Simulation summary

- ZnAlSbTe in Pmm2: HSE06 computed smallest direct gap 1.48 eV, computed E_gap with SO coupling 1.16 eV, mass per unit volume 4.84 g/cm^3, energy relative to competing phases 51 meV per atom
- baddeleyite-type NbON: r2SCANh computed smallest direct gap 2.83 eV, mass per unit volume 6.40 g/cm^3, energy relative to competing phases -69 meV per atom; vs experiment: NbON (P21/c): optical gap 2.1 eV (at an unstated temperature, on a film)
- Li₈As₂Te in Immm: HSE06 computed smallest direct gap 2.00 eV, computed E_gap with SO coupling 1.70 eV
- GdNbO4 in C2/c: HSE06 computed smallest direct gap 5.38 eV; vs experiment: optical gap 4.93 eV (from a fit that allows for excitons, at an unstated temperature, by diffuse reflectance, on a powder)